{"formula": "rhombohedral In₃GaAs₂P₂", "sg": "R3m", "xc": "LDA", "volume [Å³/atom]": 25}
{"formula": "MoSe₂ (molybdenum diselenide)", "case": "two-dimensional (2D) nanosheet, uniaxial strain of +2.4% in the sheet plane, transverse to the shortest primitive vector, no Poisson relaxation", "xc": "LDA", "ionization energy [eV]": 5.5}
{"formula": "ZnIn2Se4", "sg": "Aem2", "xc": "PBEsol", "density [g/cm³]": 5.471, "mean distance to the nearest neighbour [Å]": 2.519, "lattice constant a [Å]": 8.035, "lattice constant b [Å]": 8.042, "lattice constant c [Å]": 11.48, "experimental value": "ZnIn2Se4 (defect chalcopyrite, I-4): density = 5.44 g/cm³"}
{"formula": "orthorhombic NbTi₃Si₄", "sg": "Pmmm", "xc": "PBEsol", "density of states within about 0.2 eV of the Fermi level [states/eV per atom]": 0.577}
{"formula": "cubic BiPd", "sg": "Pm3̄m", "xc": "r2SCAN", "density [g/cm³]": 12.34, "mean distance to the nearest neighbour [Å]": 3.021, "lattice constant a [Å]": 3.489, "shortest distance from Pd to another atom [Å]": 3.021, "experimental value": "BiPd (sobolevskite, P63/mmc): density = 11.88 g/cm³ (X-ray density)"}
{"formula": "cubic NiSi₂ (nickel disilicide)", "sg": "Fm3̄m", "case": "at 1.5 gigapascals", "xc": "GFN1-xTB (tight binding)", "volume [Å³/atom]": 15, "experimental value": "NiSi2 (Fm-3m) at ambient pressure: volume = 13.17 Å³/atom (diffraction)"}
{"formula": "orthorhombic MgSiP₂ (magnesium silicon phosphide)", "sg": "Pna2₁", "xc": "PBEsol", "remark": "without LO-TO splitting", "top optical phonon [cm-1]": 493}
{"formula": "orthorhombic InBi (indium bismuthide)", "sg": "Pmmn", "xc": "PBEsol", "remark": "doubtful", "energy relative to the F-43m structure [meV/atom]": -56.60}